Calculated properties

Within MACE-MPA-0 (machine-learned potential), Mn3SnC in R-3m (remark: doubtful) is found to have a Debye temperature from elastic wave velocities of 406.5 K.
Within PBEsol, RuNbSi in F-43m, No. 216 is found to have a Debye temperature from elastic wave velocities of 359.8 K.
AlGa3In2Sb6 in Cm, No. 8 was studied in SevenNet-l3i5 (machine-learned potential), where its Debye temperature from elastic wave velocities equals 183.1 K.
rock-salt CdTe in Fm-3m was studied in MACE-MPA-0 (machine-learned potential), where its Debye temperature from elastic wave velocities equals 180.2 K. Experiment gives CdTe (cubic, F-43m) a Debye temperature of 160 K.
Within r²SCAN, Ge5Si7 in P3m1, No. 156 is found to have a Debye temperature from elastic wave velocities of 496.4 K.
ferroelectric orthorhombic HfO2 was studied in PBE, where its Debye temperature from elastic wave velocities equals 480.9 K. When HfO2 (P21/c) is measured, the Debye temperature is 484 K (polycrystal, from elastic constants, from sonic-resonance elastic moduli).
Within PBEsol, MnMgF4 in Cmmm, No. 65 is found to have a Debye temperature from elastic wave velocities of 464.6 K.
TiAlC2 in P4/mmm was studied in rev-vdW-DF2, where its Debye temperature from elastic wave velocities equals 798.7 K.
In2PAs in Pmn21 was studied in PET-OMat-S (machine-learned potential), where its Debye temperature from elastic wave velocities equals 260.1 K.
Na2KPS4 in I-42m, No. 121 was studied in PBE, where its Debye temperature from elastic wave velocities equals 247.2 K.
Pd3In in Pm-3m was studied in PET-OMAD-S (machine-learned potential), where its Debye temperature from elastic wave velocities equals 258.6 K.
Within MEAM (force field), hexagonal close-packed Ni is found to have a Debye temperature from elastic wave velocities of 487.9 K. As measured, Ni (phase not stated) has a Debye temperature of 450 K (low-temperature limit, approximate).
Zn3SeTe2 in P3m1, No. 156 was studied in r²SCAN, where its Debye temperature from elastic wave velocities equals 243.0 K.
Within PBE, Ga4P3Sb in Amm2 is found to have a Debye temperature from elastic wave velocities of 355.8 K.
polar orthorhombic ZrO2 was studied in SevenNet-l3i5 (machine-learned potential), where its Debye temperature from elastic wave velocities equals 575.0 K.
Within PBEsol, GaAl5N6 in P3m1, No. 156 is found to have a Debye temperature from elastic wave velocities of 837.8 K.